Computed values

We ran DFT-r2SCAN on La3Fe2Si2P in I4/mmm, tetragonal and found that its magnetic moment per atom is 0.00 μB/atom.

When HfNF in Fdd2 is calculated with DFT-r2SCAN, the bulk modulus is 172 GPa.

When KAs4O6Cl in Fmm2, orthorhombic is calculated with vdW-DF3-opt2, the heat of formation is -1.27 eV atom⁻¹.

When TlYO2(NO3)2 in P2/c, monoclinic is calculated with r2SCAN+rVV10, the heat of formation is -1.19 eV atom⁻¹.

When ScAlCS in P63mc is calculated with r2SCAN+rVV10, the calculated VBM–CBM gap is 0.78 eV.

When MgICl(10-10) in P-3m1, trigonal is calculated with r2SCAN+rVV10, the surface energy per unit area is 0.20 J m-2.

When Al36Ga12N48:C at a strain of −2% is calculated with our DFT code (r2SCAN, Freysoldt), the (+/−) level depth is 0.952 eV and the effective U is -0.298 eV.

We ran DFT-r2SCAN on EuZn2P2 in P-3m1, trigonal (remark: the magnetic order is undecided) and found that its maximum local magnetic moment is 6.79 Bohr magnetons, its μ0M is 0.83 T, its magnitude of the spin polarization at the Fermi level is 100 % and its energy of the lowest non-ferromagnetic order relative to the ferromagnetic state is 4 meV per magnetic atom. In experiments on it, the saturation moment per atom is 1.36 μB (trigonal CaAl2Si2-type, single crystal, 2 K, SQUID magnetisation isotherm).

We ran r2SCAN+rVV10 on CsCl-type LiPd(310) in Pm-3m, cubic and found that its surface energy per unit area is 1.40 J m-2.

When NaLiZnS2 in P3m1, trigonal is calculated with DFT-r2SCAN, the magnetic moment per atom is 0.00 μB/atom.

When KBaScGe2O7 in P-1, triclinic is calculated with DFT-r2SCAN, the magnetic moment per atom is 0.00 μB/atom.

When inverse perovskite Ba3PbO in Pm-3m, cubic is calculated with DFT-r2SCAN, the volume is 33.1 A^3/atom. Measurements on it find a volume of 32.54 Å³/atom (diffraction).

We ran r2SCAN+rVV10 on defect chalcopyrite HgAl2Se4 and found that its theoretical density is 5.30 g/cc, its E_compound − E_competing phases is -33 meV atom⁻¹ and its atomisation energy per atom is 3.53 eV atom⁻¹. In the lab, HgAl2Se4 (spinel, Fd-3m) shows a density of 6.06 g/cm³ (metastable high-pressure phase, X-ray density).

When KAlSbH in P3m1, trigonal is calculated with r2SCAN+rVV10, the volume is 24.6 A^3/atom.

When GdThCN in P4/mmm, tetragonal is calculated with DFT-r2SCAN, the volume is 17.3 A^3/atom.

When BaBe4Si3(101) in P4/mmm, tetragonal is calculated with DFT-r2SCAN, the surface energy per unit area is 0.59 J m-2.

When the (001) surface of Pb2HgO2Cl2 in C2/m is calculated with optB86b-vdW, the ionization potential is 6.11 eV.

We ran VASP (PBEsol with hybrid band edges) on MoS2 with Nb impurities at 10^19 cm⁻³, grown at 475 °C under conditions corresponding to 0.1 on a scale from anion-poor (0) to anion-rich (1) (remark: an upper limit) and found that its log₁₀ of the concentration of compensating charges in cm⁻³ is 12.

We ran DFT-r2SCAN on NbBrCl in F-43m, cubic and found that its heat of formation is -1.18 eV atom⁻¹.

We ran HSE (25% exact exchange, 33% in cubic BN) defect energies in mass action on BAs with Be impurities at 10^18.75 cm⁻³, grown at 900 °C under conditions corresponding to 0.5 on a scale from anion-poor (0) to anion-rich (1) and found that its log10 p (cm^-3) is 18.75, its log₁₀ of the solute saturation concentration in cm⁻³ is 19.02 and its supersaturation (μ − μ_sat) is -0.129 eV.

When BaRh2B2 in I4/mmm, tetragonal (rich: Ba) is calculated with DFT-r2SCAN, the surface energy of the most stable face and termination under the most Ba-rich conditions is 0.39 J m-2 and the work function of the most stable termination of the lowest-energy facet under the most Ba-rich conditions is 2.81 eV.

When Si(001) + 2 Ge + 3 H (structure 506950) is calculated with our DFT code (PBEsol), the energy referenced to the starting point is 0.72 eV.

We ran DFT-PBE on rock-salt ThAs and found that its heat of formation is -1.40 eV atom⁻¹.

When Na3Si5B3O16 in P63, hexagonal (element: Na) is calculated with DFT-PBEsol, the binding energy of the most weakly bound Na atom is 4.86 eV, the voltage to remove the most loosely bound sodium atom is 4.86 V, the partial atomic volume of the most easily extracted sodium atom is -3.0 Å^3, the change in total magnetization of the cell upon extraction of one sodium atom is 1 Bohr magnetons and the initial Na extraction voltage is 4.86 V.